DFT results

## Nb2CoB2 (space group P4/mbm)
r2SCAN meta-GGA results
atomic volume: 11 Å³ per atom

## CaTi2NbIn2 (space group P4/mmm)
r2SCAN meta-GGA results
atomic volume: 21 Å³ per atom

## Ni17O4(AsO6)2(AsO4)4 (space group P2/m)
r2SCAN+U results
atomic volume: 10 Å³ per atom

## ScAsS (space group C2/m, no. 12)
r2SCAN meta-GGA results
atomic volume: 20 Å³ per atom

## In2MoO6 (space group P321)
r2SCAN meta-GGA results
atomic volume: 12 Å³ per atom

## Zn2SiO4-III (space group Pnma, no. 62)
HSE06 hybrid DFT results
atomic volume: 13 Å³ per atom
expt.: Zn2SiO4 (R-3): volume = 12.52 Å³/atom (diffraction)

## AgBiP2Se6 (space group P312)
r2SCAN meta-GGA results
atomic volume: 28 Å³ per atom
expt.: AgBiP2Se6 (R-3): volume = 25.30 Å³/atom (293 K, diffraction)

## Sr2Ru2O7 (space group Cmc21)
r2SCAN meta-GGA results
atomic volume: 13 Å³ per atom

## Ni3Ga2Al intermetallic (space group P2_12_12_1, no. 19)
r2SCAN meta-GGA results
atomic volume: 12 Å³ per atom

## AlScTeO6 (space group P312, no. 149)
HSE06 hybrid DFT results
atomic volume: 11 Å³ per atom

## yttrium magnesium hafnium oxide (Y2MgHfO6) (space group P2_1/c, no. 14)
r2SCAN meta-GGA results
atomic volume: 12 Å³ per atom

## CsRb2VTe4 (space group P212121)
r2SCAN+rVV10 results
atomic volume: 41 Å³ per atom

## Y5Ir2Bi (space group I4/mcm)
r2SCAN meta-GGA results
atomic volume: 26 Å³ per atom

## AgScS2 (space group P3m1)
r2SCAN+rVV10 results
atomic volume: 21 Å³ per atom

## bismuth cobalt niobium oxide (Bi3Co2NbO9) (space group Pc, no. 7)
r2SCAN+U results
atomic volume: 13 Å³ per atom

## Ti4Be4Pb2Sr3O17 (space group C2, no. 5)
r2SCAN meta-GGA results
atomic volume: 11 Å³ per atom

## LiMgAlF6 (space group P-31c)
r2SCAN meta-GGA results
atomic volume: 10 Å³ per atom

## AlCdAuCs2SiP4 (space group P2, no. 3)
r2SCANh results
atomic volume: 28 Å³ per atom

## Ti4Ta3N8 (space group P-1)
r2SCAN meta-GGA results
atomic volume: 10 Å³ per atom

## InAsTe (space group Pnma, no. 62)
rev-vdW-DF2 results
atomic volume: 30 Å³ per atom

## Sn3SbTe2 (space group P-3m1, no. 164)
r2SCAN+rVV10 results
atomic volume: 30 Å³ per atom

## Cs4Cu10Au5 (space group P4/n)
r2SCAN meta-GGA results
atomic volume: 23 Å³ per atom

## copper mercury aluminum sulfide (CuHg2AlS4) (space group I-4, no. 82)
r2SCAN meta-GGA results
atomic volume: 22 Å³ per atom

## lithium tantalum niobium oxide (Li8TaNb7O24) (space group R3, no. 146)
r2SCAN meta-GGA results
atomic volume: 11 Å³ per atom